Calculated properties

| Formula | Symmetry | Case | Theory | Remark | Result | lab value |
|---|---|---|---|---|---|---|
| Zr2Si | P63/mmc | - | r2SCAN+D3(BJ) | - | density of states N(E) averaged over approximately EF ± 0.2 eV 0.307 states/eV per atom; energy difference ΔE with respect to the I4/mcm phase 192.6 meV atom⁻¹ | - |
| VHfS4 | I-4 | - | r²SCAN | - | maximum spin magnetic moment on a single atom 1.026 Bohr magnetons | - |
| AgAl6Co6Cu2 | Fmmm | - | GGA-PBEsol | - | magnetic moment 0.46 μ_B/atom | - |
| F6GaK2Li | Fm-3m | at p = 5 GPa | HSE06+BSE | - | lowest direct exciton binding energy 2.183 eV; lowest bright exciton energy 7.661 eV; n(589 nm) with excitonic effects 1.528 | - |
| KHgBr3 | Pm-3m | - | r²SCAN | - | theoretical density 4.650 g/cm^3; mean nearest-neighbor separation 3.006 Å; a 5.553 Å; ⟨dNN⟩ (Br site, 2-fold coordination) 2.776 Å | - |
| L10 AuCu | P4/mmm | -4.5% biaxial strain in the (100) plane | rev-vdW-DF2 | - | atomic volume 14.5 Å3/atom | unstrained AuCu (P4/mmm): volume = 14.39 Å³/atom (diffraction) |
| Mg2SrTe3 | P-3m1 | - | mTASK | - | electron band mass 0.35 mₑ | - |
| MoNb3Ru2 | P4/mmm | [001] axis strained uniaxially by +1.5% | revTPSS | - | calculated electronic band gap 0.00 eV | - |
| ReS4Se2Ta2 | P3m1 | - | HSE06+D3(BJ) | - | magnetic moment 0.26 μ_B/atom | - |
| Au5Cr3 | Cmmm | at p = 2 GPa | HISS | not the ground state | magnetic moment 1.71 μ_B/atom | - |
| Zn4Pb3Se3Te4 | R3m | - | HSE06 | - | calculated Eg (direct) 1.119 eV | - |
| ordered Y3Sc0.5Ga0.5N4 | P2/m | under biaxial strain of +1.5% in the (001) plane | MACE-MPA-0 (machine-learned potential) | - | elastic strain energy 6.558 meV atom⁻¹; average of the two in-plane principal stresses (tension taken as positive) 4.923 GPa | - |
| Sc3Al2Ga2N7 | R3m | - | HLE16 | - | electron band mass 0.59 mₑ | - |
| PdTa2 | I4/mcm | fixed Ta2Ni cell | r²SCAN | - | calculated electronic band gap 0.00 eV | - |
| GaAl2As3 | P3m1 | - | GLLB-SC | - | mh* (harmonic average over directions) 0.211 mₑ | - |
| Be3Cd5S7Te | Cm | - | HSE06 | - | atomic volume 21.7 Å3/atom | - |
| fcc molybdenum | - | - | LAK | - | atomic volume 16.6 Å3/atom | Mo (Im-3m): volume = 15.59 Å³/atom (diffraction) |
| ordered In0.5Ga0.5Se | P42/m | - | PET-OMat-S (machine-learned potential) | - | atomic volume 39.1 Å3/atom | - |
| AlGaN2 | R-3m | - | revTPSS | doubtful: it includes the strain energy of another functional's geometry | E − E(P-3m1 ordering) 5.178 meV atom⁻¹ | - |
| Hg6S4SeTe | Cm | - | Stillinger-Weber (force field) | - | polycrystalline shear modulus in the Voigt-Reuss-Hill approximation 20.60 GPa; Young's modulus (Voigt–Reuss–Hill average) 55.44 GPa; polycrystalline Poisson's ratio ν (Hill average) 0.346; aggregate compressional wave velocity VP 3.321 km s⁻¹; transverse sound velocity vt of the polycrystalline aggregate 1.612 km s⁻¹; elastic Debye temperature θD 180.1 K | - |
| GeSc4Se3 | P2/c | under biaxial strain of -3% in the (001) plane | AM05 | - | calculated electronic band gap 0.00 eV | - |
| PbHg2Zn2Se5 | R3m | - | GGA-PBEsol | - | formation energy from the elements -0.36 eV/atom | - |
| Cr3Ti5 | P4/mmm | - | GGA-PBEsol | - | formation energy from the elements 0.06 eV/atom | - |
| 1T-vanadium ditelluride | P-3m1 | antiferromagnetic order between adjacent (10-11) planes | HSE06+D3(BJ) | - | maximum spin magnetic moment on a single atom 1.716 Bohr magnetons | - |
| dimanganese boride | I4/mcm | [100] axis strained uniaxially by +3% | PET-OMAD-S (machine-learned potential) | - | atomic volume 8.6 Å3/atom | unstrained Mn2B (I4/mcm): volume = 9.29 Å³/atom (diffraction) |
| zincblende beryllium selenide | - | - | PET-MAD-S 1.6 (machine-learned potential) | - | polycrystalline shear modulus in the Voigt-Reuss-Hill approximation 55.92 GPa; Young's modulus (Voigt–Reuss–Hill average) 135.0 GPa; elastic tensor component C11 129.2 GPa; elastic tensor component C12 50.50 GPa; elastic tensor component C44 70.79 GPa; polycrystalline Poisson's ratio ν (Hill average) 0.207 | - |
| HCl | Pnma | at 1.5 GPa | HSE06+D3 | - | atomic volume 17.1 Å3/atom | HCl (Cmc21) at ambient pressure: volume = 19.77 Å³/atom (diffraction) |
| Ca2HfN3PSn | Pm | - | MACE-MPA-0 (machine-learned potential) | - | atomic volume 15.6 Å3/atom | - |
| InMgPd6 | P4/mmm | - | r2SCAN+D3(BJ)-ATM | - | atomic volume 15.4 Å3/atom | - |
| ordered Mg0.5Zn0.5La2Ag | R-3m | fixed MgSc4Ag2Zn cell | r²SCAN | - | density of states N(E) averaged over approximately EF ± 0.2 eV 0.779 states/eV per atom; elastic tensor component C11 204.0 GPa; elastic tensor component C12 142.8 GPa; elastic tensor component C13 99.60 GPa; elastic tensor component C33 227.7 GPa; elastic tensor component C44 11.19 GPa | - |
| LiTiPO | Pmma | - | PBEsol+DMFT | - | largest long-lived d-shell local moment in the paramagnetic state 0.000 Bohr magnetons; largest equal-time local magnetic moment of any d shell 1.368 Bohr magnetons | - |
| Pb2In2S3Po2 | P-3m1 | +1.6% biaxial strain in the (0001) plane | BEEF-vdW | - | elastic strain energy 2.547 meV atom⁻¹; average of the two in-plane principal stresses (tension taken as positive) 0.935 GPa | - |